zircon-type ScAsO$_{4}$; r2SCAN meta-GGA; formation energy from the elements -2.47 eV/atom
Sb$_{4}$SiS$_{7}$ (P-3m1); the Bethe-Salpeter equation for an X-ray absorption spectrum (on r²SCAN's bands); BSE absorption cross-section at the first S K-edge peak 0.47 Mb
Ce2FeO5 (Pnma); r2SCAN meta-GGA; atomic volume 14.3 Å³ per atom
La6MnSn2S14 (P3); r2SCAN meta-GGA; atomic volume 24.5 Å³ per atom
calcium hafnium oxide (Ca$_{2}$HfO$_{4}$) (Pbca); AMSET (on r²SCAN's bands); μ$_{n}$ (photodiode) 25.0 cm2/V·s; μ$_{h}$ (photodiode) 2.5 cm2/V·s
tin sulfide (SnS$_{2}$) (Fd-3m), gap: G0W0, wavelength: 248, period: 100, width: 30, height: 150; r²SCAN with the gap of G0W0@r²SCAN, with independent particles; n$_{film}$(248 nm) 3.51; film extinction coefficient at 248 nm 0.85
MnCo$_{5}$Ga$_{2}$ intermetallic (P4/mmm); r2SCAN meta-GGA; formation energy from the elements -0.19 eV/atom
Zr3AlO (Pm-3m); r²SCAN+rVV10 (remark: the magnetic order is undecided); magnetic moment 0.15 μB/atom
PtTeIBr (P2$_{1}$/m); rev-vdW-DF2; magnetic moment 0.00 μB/atom
iron cobalt germanide (Fe$_{8}$Co$_{2}$Ge) (C2/m); Meep, on r²SCAN; contrast for dense lines and spaces on the mask 95.1 %; mask ΔBF between two pitches 8.3 nm
Zr4TaC4 (I4/m), wavelength: 633, thickness: 10; PBEsol, from the optical spectrum; ω$_{p}$,intra 3.62 eV
DySCl (P2$_{1}$/c); r²SCAN+rVV10; elastic shear modulus 27 GPa; Young's modulus 71 GPa
scandium hafnium nitride (ScHf$_{6}$N) (C2/c); r2SCAN meta-GGA; median-to-maximum ratio of the plasma frequencies along the three principal axes 0.75; α$_{sol}$ (flat surface) 46 %; luminous transmittance in daylight (10 nm film) 22 %; −ε′/ε″ (633 nm) 0.00; spectral reflectance at 633 nm 52 %; reflectivity difference ΔR between polarisations at λ = 633 nm 2 points
Pb$_{2}$Sb$_{2}$S$_{5}$ (Pnma); HSE06+D3; calculated VBM–CBM gap 1.44 eV
Co$_{2}$Pd intermetallic (Pnma); r2SCAN meta-GGA; density ρ 10.02 g cm⁻³; E$_{compound}$ − E$_{competing}$ phases 61 meV per atom; cohesive energy 4.47 eV/atom; N(E$_{F}$) 0.64 per eV per atom
magnesium mercury selenide (MgHg$_{2}$Se$_{3}$) (Imm2); phonons at Γ and the response to a field (r²SCAN+rVV10); DC dielectric constant specified in the AMSET settings 15.8; effective polar-optical-phonon (POP) energy 15 meV
Pm$_{3}$Er intermetallic (P6$_{3}$/mmc), (10-10)-oriented surface; DFT (PBEsol); γ$_{surf}$ 0.99 J/m²
gallium vanadium oxide (GaVO$_{3}$) (R-3); r²SCAN+U; density ρ 5.64 g cm⁻³; E$_{compound}$ − E$_{competing}$ phases 32 meV per atom
neodymium sulfide (NdS$_{2}$) (P2$_{1}$/c), start: r²SCAN; G0W0@r²SCAN (remark: 4f levels left out); minimum direct gap from r²SCAN-based G₀W₀ 2.10 eV; energy difference between the lowest direct and fundamental quasiparticle gaps (G₀W₀, r²SCAN starting point) 0.71 eV
niobium silicide (Nb$_{5}$Si$_{3}$) (I4/mcm); r²SCAN, intrinsic part, bands filled at 300 K (remark: two meshes differ by 31); r²SCAN intrinsic SHC for a spin current polarized along its flow direction 15 ħ/e S/cm
B19 MoIr (Pmma); r2SCAN meta-GGA; density ρ 16.24 g cm⁻³; E$_{compound}$ − E$_{competing}$ phases -69 meV per atom; cohesive energy 6.72 eV/atom; N(E$_{F}$) 0.65 per eV per atom
titanium arsenide (Ti$_{4}$As$_{3}$) (I-43d); G0W0@r²SCAN; G0W0 quasiparticle lifetime of electrons 2 eV above the Fermi level 2.9 fs; λ$_{IMFP}$ of electrons at an energy of 2 eV (G0W0) 0.4 nm; λ$_{IMFP}$ of electrons at an energy of 5 eV (G0W0) 0.35 nm; G0W0 quasiparticle lifetime of holes 2 eV below the Fermi level 5.2 fs; hole λ$_{inel}$ (2 eV, G₀W₀) 1.7 nm
LaGeSb (Cmcm); r²SCAN, for the best-conducting or the mean polarisation (remark: above a zero of ε1 at 2.40 eV that is too damped to count); E$_{pl}$ of the lowest plasmon mode (best-conducting or average polarization) 14.36 eV
BiAl(BO3)2 (C2), (111) surface; r2SCAN meta-GGA; γ$_{surf}$ 0.86 J/m²
CaCu2O4 (I41/a); DD-r²SCANH with spin-orbit coupling; calculated VBM–CBM gap 2.07 eV
diamond cubic Si (Fd-3m); r2SCAN meta-GGA; atomic volume 20.2 Å³ per atom; vs expt.: volume = 20.02 Å³/atom (298 K, diffraction)
potassium mercury chloride (KHg$_{2}$Cl$_{5}$) (P2$_{1}$/m); r²SCAN+rVV10; calculated VBM–CBM gap 2.71 eV
thortveitite-type Cd2As2O7 (C2/m); r²SCANh; magnetic moment 0.00 μB/atom
yttrium indium telluride (Y$_{3}$InTe$_{2}$) (Immm); r²SCAN, from the elastic constants; longitudinal sound velocity v$_{l}$ (polycrystalline average) 4.14 km s⁻¹; S-wave velocity V$_{S}$ of the polycrystalline aggregate 2.34 km s⁻¹; Debye temperature θ$_{D}$ calculated from elastic constants 241 K
titanium indium nitride (Ti$_{2}$In$_{2}$N) (R-3m); r2SCAN meta-GGA; bandwidth of hyperbolic dispersion 0.00 eV; C* 2; L* value 79.8; a* (redness/greenness) -2; b* (yellowness/blueness) -1; minimum principal-axis plasma energy ħω_p,min 2.50 eV
Y4BSe3 (Cmmm); r2SCAN meta-GGA; median-to-maximum ratio of the plasma frequencies along the three principal axes 0.96; α$_{sol}$ (flat surface) 64 %; luminous transmittance in daylight (10 nm film) 60 %; −ε′/ε″ (633 nm) 0.00; spectral reflectance at 633 nm 33 %; reflectivity difference ΔR between polarisations at λ = 633 nm 6 points
copper manganese vanadium oxide (CuMnVO$_{4}$) (Cmcm); r²SCAN+U; formation energy from the elements -1.94 eV/atom